Simulation summary

B3LYP run on CuHg(SeO3)2 (space group P21/c) (remark: it relaxed far from the starting structure) finished: energy of formation = -0.7 eV/atom
r2SCAN+rVV10 run on TlGaTe2 (space group I4/mcm) finished: longitudinal speed of sound = 2.69 km/s, transverse speed of sound = 1.54 km/s, Debye temperature = 161 K; vs experimental value: Debye temperature 155 K (TlSe type)
DFT-HSE06 run on MgBr2 (space group P-3m1) finished: lattice constant a = 3.854 Å, lattice constant c = 7.181 Å; vs experimental value: a = 3.81, c = 6.26 Å (CdI2 type)
r2SCAN+D4 run on alpha-BeBr2 finished: volume = 27 Å³/atom; vs experimental value: volume 26.77 Å³/atom (diffraction)
PBE+D3 run on Tl3CuNb2Se12 (space group P21/c) (remark: D3 may have made this false) finished: energy of formation = -0.4 eV/atom
PET-OMAD, harmonic, on a structure that the potential relaxed and DFT didn't run on B1 LiCl (remark: without LO-TO splitting) finished: top optical phonon = 199 cm-1; vs experimental value: LiCl (Fm-3m): highest zone-centre phonon 201 cm⁻¹ (film, far-infrared transmission)
SCAN run on alpha-MoO3 (remark: without LO-TO splitting) finished: top optical phonon = 1059 cm-1; vs experimental value: highest zone-centre phonon 996 cm⁻¹ (orthorhombic alpha, 300 K, micro-Raman)
B3LYP run on NaTl-type LiAl finished: energy of formation = -0.3 eV/atom; vs experimental value: formation enthalpy -48.6 kJ/mol (experimental value quoted from Barin's thermochemical tables)
rVV10 run on YCo3B2 (space group P6/mmm) finished: longitudinal speed of sound = 7.14 km/s, transverse speed of sound = 4.12 km/s, Debye temperature = 610 K; vs experimental value: Debye temperature 573 K (calorimetric, specific heat)
vdW-DF-cx run on eta′-Cu6Sn5 finished: bulk modulus = 92 GPa; vs experimental value: bulk modulus 84.4 GPa (ultrasonic pulse-echo)
AM05 run on Sc5Si3 (space group P63/mcm) finished: volume = 19 Å³/atom
RPBE run on brucite Mg(OH)2 (remark: it relaxed far from the starting structure) finished: elastic constant C33 = 1.9 GPa, elastic constant C44 = 3.4 GPa, elastic constant C66 = 40.2 GPa; vs experimental value: C33 46.3 GPa (brucite, trigonal, single crystal, 300 K, Brillouin scattering), C44 21.7 GPa (brucite, trigonal, single crystal, 300 K, Brillouin scattering)